Calculated properties

Zn₂CdMg₃S₆ (space group Pm, monoclinic) was studied in SevenNet-0 (machine-learned potential), where its lowest optical phonon frequency at Γ (imaginary shown as negative) equals 55.12 cm⁻¹. Co₃LiK₂F₁₂ (space group C2/m, monoclinic) was studied in PBE+U, where its heat of formation equals -2.56 eV/atom. zinc-blende silicon carbide (+3% strain applied along the [110] axis) was studied in PBEsol, where its harmonic average of the effective mass of holes over crystal directions equals 0.490 m_0, its E_strain equals 12.46 meV atom⁻¹ and its tension-positive uniaxial stress equals 12.64 GPa. In the lab, unstrained SiC (3C, F-43m) shows a hole mass of 0.45 m_e. Within Stillinger-Weber (force field), CdZn2S3 (space group P3m1) is found to have a volume per atom of 21.4 Å³ per atom. Ti₄NiCo₃ (space group Im-3m, cubic) was studied in PET-OMat-S (machine-learned potential) (remark: without LO-TO splitting), where its ω_max(Γ) equals 277 cm⁻¹. Mo₂HfN₃ (space group P6₃/mmc, hexagonal) was studied in WC (remark: doubtful: it includes the strain energy of another functional's geometry), where its ΔE vs. P-3m1 order equals -3.911 meV atom⁻¹. Within LDA, Ge₃SSe₂ (space group P-3m1, trigonal) is found to have a lowest optical phonon frequency at Γ (imaginary shown as negative) of -96.48 cm⁻¹. κ-Co₃AlC was studied in PBE, where its computed bandgap energy equals 0.00 eV. ZrCdO₂Br₂ (space group P4mm, tetragonal) was studied in PBE+D3(BJ) (remark: doubtful), where its harmonic average of the effective mass of holes over crystal directions equals 1.555 m_0. Al₄Ni₃Rh (space group P4/mmm, tetragonal) was studied in PBEsol, where its volume per atom equals 12.1 Å³ per atom. Within LDA, MgZn (space group P-6m2) (+0.75% biaxial strain in the (0001) plane) is found to have a lowest optical phonon frequency at Γ (imaginary shown as negative) of 143.7 cm⁻¹. sodium arsenide (Na₃As) (space group Fm-3m, cubic) was studied in PBEsol, where its volume per atom equals 22.1 Å³ per atom. As measured, Na3As (P63/mmc) has a volume of 25.17 Å³/atom (diffraction). MnAuSb (space group I-4m2, tetragonal) was studied in PBE (remark: doubtful: it includes the strain energy of another functional's geometry), where its heat of formation equals 0.04 eV/atom. FeMn (space group P4/mmm, tetragonal) was studied in PBEsol (remark: doubtful), where its lowest optical phonon frequency at Γ (imaginary shown as negative) equals 163.6 cm⁻¹. ZrSiC₂ (space group P3m1, trigonal) was studied in PBEsol (remark: doubtful), where its average ε∞ equals 17.68 and its long-wavelength refractive index n∞ averaged over polarisation directions equals 4.205. Within PBE, SnBi₂CaO₆ (space group R-3, rhombohedral) is found to have a volume per atom of 15.6 Å³ per atom. Within optB88-vdW, MoTeSe (space group P3m1, trigonal) (remark: doubtful) is found to have a density of states within about 0.2 eV of the Fermi energy of 0.390 states/eV per atom. In₆P₃As₂Sb (space group P1, triclinic) was studied in r²SCAN, where its lattice constant a equals 4.299 Å, its unit cell dimension b equals 7.449 Å, its unit-cell parameter c equals 11.37 Å, its density equals 5.190 g/cc and its avg. NN distance rNN equals 2.595 Å. Within LDA, CsBiF4 (space group R-3m) (+2.25% shear strain between [0001] and [1-100]) is found to have an E_strain of 0.641 meV atom⁻¹ and a shear stress of 0.480 GPa. Within LAK, lithium thioantimonate (Li₃SbS₄) (space group I-43m, cubic) is found to have a computed smallest valence-to-conduction band gap at the same k-point of 2.711 eV. Within GW (G₀W₀@PBEsol), InAl2PAs2 (space group I-4m2) (at 2 GPa) is found to have a computed smallest valence-to-conduction band gap at the same k-point of 1.967 eV. Ti₂ZrPb₃O₉ (space group P4/mmm, tetragonal) was studied in HSE03, where its computed smallest valence-to-conduction band gap at the same k-point equals 2.602 eV. Within GW (G₀W₀@LDA), LiCaF3 (space group Pm-3m) is found to have a computed bandgap energy of 10.59 eV. yttrium nickel borocarbide (YNi₂B₂C) (space group I4/mmm, tetragonal) ((110) plane strained biaxially by -1.5%) was studied in PBE, where its density of states within about 0.2 eV of the Fermi energy equals 0.469 states/eV per atom, its E_strain equals 5.756 meV atom⁻¹ and its mean in-plane normal stress in the tension-positive convention equals -5.737 GPa.